How well do first-principles methods describe cotunnite (PbCl2)?

Poisson's ratio: measured: 0.342 (orthorhombic, single crystal, 298 K, isotropic Hill average from single-crystal elastic constants, Brillouin scattering) | calculated: DFT (PBEsol) 0.335; PET-OMAD-S (machine-learned potential) 0.334; r²SCAN+rVV10 0.33; r2SCAN meta-GGA 0.325
Formation energy: measured: -359.5 kJ/mol, or -1.242 eV per atom (formation enthalpy, at 298 K); -359 kJ/mol, or -1.24 eV/atom (formation enthalpy, orthorhombic); -359.1 kJ/mol, or -1.241 eV/atom (formation enthalpy, C23, 298 K); -360.7 kJ/mol, or -1.246 eV/atom (formation enthalpy, cotunnite, 298 K) | calculated: revPBE -1.153 eV/atom; PET-MAD-S 1.6 (machine-learned potential) -1.414 eV/atom; optB88-vdW -1.41 eV/atom; DFT (PBE) -1.196 eV/atom; PBE0 -1.247 eV/atom; HSE06 hybrid DFT -1.23 eV/atom; HSE06, corrected for spin-orbit coupling -1.123 eV/atom; vdW-DF3-opt2 -1.359 eV/atom; revPBE+D3 -1.334 eV/atom; r2SCAN meta-GGA -1.399 eV/atom; DFT-LDA -1.337 eV/atom; PET-OMat (a learned potential that was trained on PBE), at its own relaxed structure and not DFT's -1.152 eV/atom; DFT (PBEsol) -1.202 eV/atom; MACE-MPA-0 (a learned potential that was trained on PBE), at its own relaxed structure and not DFT's -1.151 eV/atom
Longitudinal speed of sound: measured: 2.698 km/s (orthorhombic, single crystal, 298 K, isotropic Hill average from single-crystal elastic constants, Brillouin scattering) | calculated: r2SCAN meta-GGA 2.722 km/s; PET-OMAD-S (machine-learned potential) 2.509 km/s; DFT (PBEsol) 2.621 km/s; r²SCAN+rVV10 2.9 km/s
Static dielectric constant: measured: 33.5 (C23, at 5 MHz); 32.2 (298 K) | calculated: r²SCAN and r²SCAN+rVV10 31.8; DFT (PBEsol) 28.94; r²SCAN+rVV10 31.7; r2SCAN meta-GGA 33.68